Computed values

Sc4Te2Se (R-3m) was studied in DFT (r2SCAN), where its average volume per atom equals 24.5 Å³/atom.

Within DFT (r2SCAN), CeIrSi2 (Cmcm) is found to have an average volume per atom of 18.6 Å³/atom.

Within DFT (r2SCAN), TlCu7Ga8O16 (P1) is found to have an average volume per atom of 12.7 Å³/atom.

Within r2SCANh, Be8PbSn7As12P4 (P1) is found to have an average volume per atom of 21.6 Å³/atom.

Gd12BiNb3O28 (C2/m) was studied in DFT (r2SCAN), where its average volume per atom equals 13.8 Å³/atom.

Within DFT (r2SCAN), V4GaC3 (P63/mmc) is found to have an average volume per atom of 10.3 Å³/atom.

Within DFT (r2SCAN), ThOs2Ge2 (I4/mmm) is found to have an average volume per atom of 18.4 Å³/atom.

Ni2Te4Br (C2/m) was studied in r2SCAN+rVV10, where its average volume per atom equals 24.6 Å³/atom.

L12 Pd3Sn was studied in DFT (r2SCAN), where its average volume per atom equals 16.0 Å³/atom. As measured, it has a volume of 15.61 Å³/atom (diffraction).

GaSiSb (P-3m1) was studied in r2SCAN+rVV10, where its average volume per atom equals 25.5 Å³/atom.

Within r2SCAN+rVV10, Ga3SiCN3 (Pm) is found to have an average volume per atom of 11.0 Å³/atom.

Within DFT (r2SCAN), SrLaMgTaO6 (P21) is found to have an average volume per atom of 12.7 Å³/atom.

Within r2SCAN+rVV10, ThTaN3 (Pnma) is found to have an average volume per atom of 13.0 Å³/atom.

Be35MoO36 (P3m1) was studied in DFT (r2SCAN), where its average volume per atom equals 7.0 Å³/atom.

Sr16GeSi7O32 (P1) was studied in r2SCAN0, where its average volume per atom equals 13.9 Å³/atom.

Within hybrid DFT (HSE06), ThSiO4 (P21/c) is found to have an average volume per atom of 12.4 Å³/atom. Experiment gives it a volume of 12.38 Å³/atom (diffraction).